Calculations on tetragonal RuAl2 in I4/mmm, #139 with r2SCAN meta-GGA yield a lattice constant a of 3.121 Å, a lattice constant c of 8.439 Å, a density of 6.262 g/cm³, a mean distance to the nearest neighbour of 2.584 Å and a shortest distance between two atoms of 2.584 Å. When RuAl2 (Fddd) is measured, the density is 6.206 g/cm³ (X-ray). With DFT (PBEsol), we obtain for rhombohedral Li8HfO6 in R-3, #148 a lattice constant a of 5.441 Å and a lattice constant c of 15.33 Å. With DFT-LDA, we obtain for a sheet of Mo2S3Se in C2/m (2 layers) an ionization energy of 5.7 eV. With DFT-LDA, we obtain for an Al substitutional on Si in monoclinic SiSe2 in C2/c, #15 (substituted fraction x = 1/12) a theoretical widest gap near the Fermi level of 1.310 eV and a theoretical gap between filled and empty levels of 0.000 eV. When undoped SiSe2 (phase not stated) is measured, the band gap is 2.4 eV. Calculations on a freestanding sheet of MnNiCl4 with DFT (PBEsol) yield a net moment of 1.2 μB/atom. Calculations on GaAl4As5 in Cm with DFT (PBEsol) yield an energy of formation of -0.4 eV/atom. Calculations on hexagonal GeO2(0001) (thickness t = 5.7 Å) with PBE+D3(BJ) yield an electron affinity of 6.3 eV. Calculations on orthorhombic PdPt5Ge3(010) in Amm2, #38 (thickness t = 11.6 Å) with DFT (PBEsol) yield a work function of 5.1 eV. With SCAN, we obtain for orthorhombic RbKS3(100) in Cmc21, #36 (thickness t = 7.4 Å) (remark: doubtful: it includes the strain energy of another functional's geometry) a surface energy of 0.3 J/m2. With DFT (PBE), we obtain for neutral Sn on the Si site (4-fold site) in orthorhombic SnSi3O8 in Immm, #71 (36-atom supercell) a theoretical widest gap near the Fermi level of 3.136 eV and a theoretical gap between filled and empty levels of 3.136 eV. With vdW-DF-C09, we obtain for a Sr substitutional on K (site 2 of 2) in triclinic K2MoO4 in P-1, #2 (substituted fraction x = 1/8) a net spin moment of the cell of 0.982 μB and a largest spin moment on one atom of 0.553 μB. Calculations on a freestanding sheet of trigonal CoCl2 in P-3m1, #164 (2 ML) with revPBE yield an ionization energy of 5.8 eV. With r2SCAN meta-GGA, we obtain for neutral Ti on the Ta site (site 2 of 2) in orthorhombic Ta3TiC4 in Cmmm, #65 (32-atom cell, chemical potentials of the pure elements) a defect formation energy of -0.9 eV. Calculations on a Cd substitutional on Ca in C15 CaNi2 in Fd-3m, #227 (substituted fraction x = 1/8) with PET-MAD-S 1.6 (machine-learned potential) yield a substitution energy of 0.0 eV. With PBE0@PBE, we obtain for monoclinic Sr2MgB2O6(100) in C2/m, #12 (thickness t = 3.9 Å) a theoretical band gap of 4.9 eV. As measured, bulk Sr2MgB2O6 (C2/m) has an optical gap of 7.21 eV (single crystal, UV cut-off edge in transmission). With GFN1-xTB (tight binding), we obtain for Ti3VC2N2 in R3m an elastic constant C44 of 119.9 GPa and a Poisson's ratio (Hill average) of 0.288.